Calculated properties

With r2SCAN+D3(BJ), we obtain for 1T-TiSe2 (space group P-3m1) (+0.75% uniaxial strain along [1-100]) an average volume per atom of 21.9 Å3/atom. Experimentally, unstrained TiSe2 (P-3m1) has a volume of 21.60 Å³/atom (diffraction). Calculations on Ba2Li4Sn2SeS5Te2 (space group Cm) with DFT (PBEsol) yield a harmonic mean of the directional hole effective masses of 0.795 mₑ. Calculations on C₇H₇ClO₄ (space group P1̄) with HSE06+D3(BJ) yield a me* of 5.88 mₑ. Calculations on Pd₃Pt₉Al₄ (space group Amm2) with DFT (r2SCAN) yield a ΔEf of -0.72 eV atom⁻¹.